Crystal & Symmetry & Theory & Remark & Highest Γ-point phonon frequency [cm-1] & experiment \\
\hline
corundum-type In2O3 & R-3c & DFT-PBEsol & without LO-TO splitting & 589 & highest zone-centre phonon = 590 cm⁻¹ (the highest Raman-active mode, of Eg symmetry, at room temperature, by Raman scattering, on a powder) \\
Ca8Cu & Fm-3m & DFT-PBEsol & without LO-TO splitting & 193 & - \\
Ca5In & C2/m & DFT-HSE06 & without LO-TO splitting & 167 & - \\
SrSnSe2 & Pmc21 & DFT-PBEsol & without LO-TO splitting & 165 & - \\
VSiC2 & R3m & PET-OMat-S (machine-learned potential) & without LO-TO splitting & 754 & - \\
Rh3CuAl4 & P4/mmm & SevenNet-0 (machine-learned potential) & without LO-TO splitting & 355 & - \\
Sr6IrO & P-31m & DFT-HSE06 & without LO-TO splitting & 211 & - \\
HfZr & P-6m2 & DFT-r2SCAN & without LO-TO splitting & 120 & - \\